Calculated properties

Crystal  Symmetry  Case  Functional  Calculated electronic band gap [eV]  lab value
ZrHf4Nb3N8  R3m, no. 160  at 10 GPa  DFT (r2SCAN)  0.0  -
cubic perovskite PbMoO3  Pm-3m  on the lattice of BaMoO3  PBE+SOC  0.0  -
Ru2Ni  P-62m, no. 189  -  DFT (PBE)  0.0  -
cubic CsSnBr3  Pm-3m, no. 221  -  hybrid DFT (HSE06)  0.9  -
WReS4  P-6m2  at 6 GPa  DFT (r2SCAN)  0.0  -
LaCeBr6  P-6  +2% uniaxial strain along [11-20], other dimensions held  DFT (PBE)  0.0  -
K3SI  R3, no. 146  -  r²SCAN+D4  2.2  -
AlCo  R-3m, no. 166  -  MS2  0.0  AlCo (Pm-3m): band gap = 0 eV (metallic, no gap)
InTe  P63/mmc, no. 194  -  PBEsol0  1.3  InTe (P63/mmc): band gap = 1.8 eV (film, 2 layers, scanning tunnelling spectroscopy)
MnFe3Pt2Ni2  Pmmm, no. 47  -  DFT (PBEsol)  0.0  -
ZrNi6Si6  P6/mmm, no. 191  +1.5% uniaxial strain along [0001]  DFT (r2SCAN)  0.0  -
ordered Ge0.5Sn0.5O2  P21/c, no. 14  -  DFT (PBE)  0.7  -